Calculated properties

Al₂CuW₃ (#10) by r2SCAN → calculated band gap 0.00 eV
RuW₄Ta (#164) by MACE-MPA-0 (machine-learned potential) → shear modulus (VRH average) 113.1 GPa, Young's modulus (Voigt–Reuss–Hill average) 301.5 GPa, single-crystal elastic constant C11 446.1 GPa, single-crystal elastic constant C12 225.0 GPa, single-crystal elastic constant C13 219.2 GPa, single-crystal elastic constant C33 486.7 GPa
SrCaC4N4S4 (C2) by r2SCAN (remark: doubtful) → reciprocal of the direction-averaged inverse hole effective mass 1.464 m₀
AlInBaGe₂ (#156) by PBEsol (remark: doubtful) → intrinsic resistivity at 300 K 68.4 micro-ohm cm
Sc₂Si (#189), on the lattice of Ti2Si by r2SCAN → DOS within ~0.2 eV of EF 1.025 states/eV per atom
GaAsS4 (I-4) by TM → calculated lowest direct band-gap energy E_dir 2.217 eV
SrBaAsI (#160), +0.8% biaxial strain in the (11-20) plane by HSE06 → (112̄0) out-of-plane strain -0.476 %
Sn6STe5 (P-3m1), -3% biaxial strain in the (10-10) plane by r2SCAN (remark: without LO-TO splitting) → highest optical phonon frequency at Γ 191 cm^-1
Zn₂Ca₃Eu (#99) by PBEsol → spin polarization ratio near the Fermi energy 31.40 %, shear modulus (VRH average) 18.57 GPa, Young's modulus (Voigt–Reuss–Hill average) 45.21 GPa, single-crystal elastic constant C11 52.69 GPa, single-crystal elastic constant C12 12.86 GPa, single-crystal elastic constant C13 16.76 GPa
rock-salt SnP (Fm-3m) by SG4 → DOS within ~0.2 eV of EF 0.309 states/eV per atom, average band velocity magnitude at EF 14.32 10⁵ m/s
PdNiBa₂O₆ (#156) by PBEsol+U → mean electronic dielectric constant ε∞ 6.029, n_avg (long-wavelength limit, mean over directions) 2.455
Pd₂Nb₅Hf (#71), +2% biaxial strain in the (100) plane by PBEsol → min. optical phonon freq. at Γ (imag. as negative) 45.00 cm^-1
ReB₂ (#166) by BEEF-vdW → cell volume per atom 9.0 Å^3/atom; vs experiment: ReB2 (P63/mmc): volume = 9.08 Å³/atom (diffraction)
ZnHg₃PbTe₅ (#160) by PBEsol (remark: without LO-TO splitting) → highest optical phonon frequency at Γ 171 cm^-1
Ru₄Nb₅Hf₃ (#139), +1% uniaxial strain along [001] by r2SCAN → mean transverse strain ε_trans -0.336 %
ZrS₂ (#166), at 1.5 GPa by rev-vdW-DF2 → cell volume per atom 22.1 Å^3/atom
Al₄GaPdSc (#123) by PBEsol → intrinsic resistivity at 300 K 13.2 micro-ohm cm
LaSrNO (#160) by r2SCAN → highest phonon frequency at q = 0 for the cell used in the calculation 469.7 cm^-1
GaCa₃O (#221), +1.6% biaxial strain in the (001) plane, other dimensions held by MACE-MPA-0 (machine-learned potential) → min. optical phonon freq. at Γ (imag. as negative) 88.43 cm^-1
Al₂Y₆N (#225) by HSEsol (remark: doubtful: the average over energy may be far from the value at the Fermi level itself, and can even change the other way) → DOS within ~0.2 eV of EF 0.677 states/eV per atom
ordered Sc₀.₂₅In₀.₂₅Al₀.₅N (#160), +1.5% biaxial strain in the (0001) plane, other dimensions held by vdW-DF-cx → calculated lowest direct band-gap energy E_dir 2.448 eV
ZrMo2O8 (Pmn21) by r2SCAN → maximum distance from Mo to its first-shell neighbors 1.812 Å
Au₃YB₂ (#191) by r2SCAN+SOC → DOS within ~0.2 eV of EF 0.500 states/eV per atom
Mn2FeOsSi8 (I4/mmm) by LDA (remark: doubtful: it includes the strain energy of another functional's geometry) → formation energy -0.40 eV per atom
Pt₅PdCo₂ (#139) by PBEsol → min. optical phonon freq. at Γ (imag. as negative) 60.99 cm^-1
Nb₅Hf (#65), on the lattice of TaNb5 by PBEsol → calculated band gap 0.00 eV
AgCuIn2SeS3 (P1) by PBEsol → K0 66 GPa
Sn₂GaPtBa (#107) by PET-OMat-S (machine-learned potential) → single-crystal elastic constant C44 31.40 GPa, ν_VRH 0.290, isotropic aggregate VP 3.420 km/s, isotropic aggregate VS 1.860 km/s, elastic Debye temperature θD 208.6 K
PtZr₂S₂Se₄ (#156) by rVV10 (remark: without LO-TO splitting) → highest optical phonon frequency at Γ 299 cm^-1
ScAu2Zn (Fm-3m) by r2SCAN → formation energy -0.65 eV per atom
In₂Sc₃YN₆ (#156), +4.5% biaxial strain in the (10-10) plane, other dimensions held by r2SCAN-L → calculated band gap 0.67 eV
ordered Ba₀.₇₅Ca₀.₂₅ZnGe (#12) by r2SCAN → formation energy -0.58 eV per atom